First-principles data

Calculations on Tl5Se2Br (space group I4/mcm) with G₀W₀@r²SCAN yield a calculated band gap by G0W0 of 0.85 eV. Calculations on MnNiCu (space group Imm2) with r2SCAN meta-GGA yield a density of 8.27 g/cm³, an energy above competing phases of 91 meV/atom, a cohesive energy of 4.03 eV/atom and a states at Fermi level of 0.39 per eV per atom. Calculations on KLaS2 (space group R-3m) with r2SCAN meta-GGA yield a volume of 29 Å³ per atom. When it is measured, the volume is 28.79 Å³/atom (300 K, diffraction). With VASP (PBE+U), we obtain for Ba incorporated in a 30-nanometer Ga22In14N36 film a level above the valence edge of 1.015 eV, a barrier to electron capture of 0.112 eV, a log10 of the SRH lifetime of -8.76 s and an internal quantum efficiency at 1000 A/cm² of 6.14 %.